DFT (LDA) predicts that ordered K0.5Na0.5H (P4/mmm) has a Voigt–Reuss–Hill shear modulus of 15.60 GPa, a modulus of elasticity (Hill average) of 37.56 GPa, a mixing energy relative to KH and NaH in the Fm-3m structure of 52.96 meV atom⁻¹, a Poisson's ratio from the Hill-averaged bulk and shear moduli of 0.204, a longitudinal sound speed in the polycrystalline material of 5.187 km/s and a speed of sound (shear waves, polycrystal) of 3.163 km/s.
PET-OMAD-S (machine-learned potential) gives Ag3Zn4Al4 (P-1) a Voigt–Reuss–Hill shear modulus of 18.92 GPa, a modulus of elasticity (Hill average) of 53.02 GPa, a Poisson's ratio from the Hill-averaged bulk and shear moduli of 0.401, a longitudinal sound speed in the polycrystalline material of 4.116 km/s, a speed of sound (shear waves, polycrystal) of 1.673 km/s and a Debye characteristic temperature from elastic data of 226.3 K.
PET-OMat-S (machine-learned potential) predicts that NiRu3Co4Si3Ge (Pm) has a Voigt–Reuss–Hill shear modulus of 79.25 GPa, a modulus of elasticity (Hill average) of 211.1 GPa, a max. Γ phonon freq. (computed cell) of 396.2 cm-1, a Poisson's ratio from the Hill-averaged bulk and shear moduli of 0.332, a longitudinal sound speed in the polycrystalline material of 5.996 km/s and a speed of sound (shear waves, polycrystal) of 3.007 km/s.
DFT-r2SCAN gives Cs2MgSn (Cmcm) a Voigt–Reuss–Hill shear modulus of 5.20 GPa, a modulus of elasticity (Hill average) of 13.57 GPa, a Poisson's ratio from the Hill-averaged bulk and shear moduli of 0.305, a longitudinal sound speed in the polycrystalline material of 2.289 km/s, a speed of sound (shear waves, polycrystal) of 1.213 km/s and a Debye characteristic temperature from elastic data of 111.0 K.
MACE-MPA-0 (machine-learned potential) gives Hf2CrRh (P4/mmm) a Voigt–Reuss–Hill shear modulus of 65.76 GPa, a modulus of elasticity (Hill average) of 171.9 GPa, a C11 of 256.7 GPa, a C12 of 103.3 GPa, a C13 of 95.81 GPa and a C33 of 237.4 GPa.
PET-OMat-S (machine-learned potential) gives Hf2ZrRu3Co3Al3 (Imm2) a Voigt–Reuss–Hill shear modulus of 91.49 GPa, a modulus of elasticity (Hill average) of 235.2 GPa, a max. Γ phonon freq. (computed cell) of 314.8 cm-1, a mixing energy relative to HfRuCoAl and ZrRuCoAl in the F-43m structure of 0.213 meV atom⁻¹, a Poisson's ratio from the Hill-averaged bulk and shear moduli of 0.286 and a longitudinal sound speed in the polycrystalline material of 5.643 km/s.
MACE-MPA-0 (machine-learned potential) predicts that LaIrAl3 (I4mm) has a Voigt–Reuss–Hill shear modulus of 34.59 GPa, a modulus of elasticity (Hill average) of 91.15 GPa, a C11 of 119.9 GPa, a C12 of 45.10 GPa, a C13 of 72.91 GPa and a C33 of 147.0 GPa.
DFT-PBEsol predicts that PtBi2 (Pnnm) has a Voigt–Reuss–Hill shear modulus of 29.59 GPa, a modulus of elasticity (Hill average) of 80.13 GPa, a Poisson's ratio from the Hill-averaged bulk and shear moduli of 0.354, a longitudinal sound speed in the polycrystalline material of 3.188 km/s, a speed of sound (shear waves, polycrystal) of 1.516 km/s and a Debye characteristic temperature from elastic data of 170.6 K. Experimentally, PtBi2 (cubic beta phase, Pa-3) has a Debye temperature of 199 K (single crystal, calorimetric, relaxation calorimetry).